Task: estimate the HSE06 hybrid DFT result for calcium titanium oxide [Amm2].
Answer: computed minimum direct band gap 4.16 eV and volumetric mass density 4.01 g/cm3
In experiments on CaTiO3 (orthorhombic perovskite, Pnma), the smallest direct gap is 3.5 eV (Gamma-Gamma, approximate). In experiments on CaTiO3 (perovskite, Pnma), the density is 4 g/cm³ (approximate).

Task: estimate the HSE06 hybrid DFT result for Ba2MgAsP [Cmc21].
Answer: computed minimum direct band gap 1.80 eV

Task: estimate the HSE06 hybrid DFT result for CsGd2Ag3Te5 [Cmcm].
Answer: computed minimum direct band gap 1.77 eV

Q: What does HSE06 hybrid DFT give for perovskite lanthanum lutetium oxide?
A: The computed minimum direct band gap is 6.36 eV, the computed SOC-corrected band gap is 6.33 eV, the volumetric mass density is 8.19 g/cm3 and the energy above the lowest-energy combination of other phases is 9 meV atom⁻¹.
In the lab, LaLuO3 (Pnma) shows an optical gap of 5.6 eV (at an unstated temperature, on a single crystal).